PET-OMat-S (machine-learned potential) gives BaVS3 (Pm-3m) (at 4 GPa) a mean atomic volume of 20 Å^3/atom. Experimentally, BaVS3 (P63/mmc) at ambient pressure has a volume of 22.06 Å³/atom (diffraction).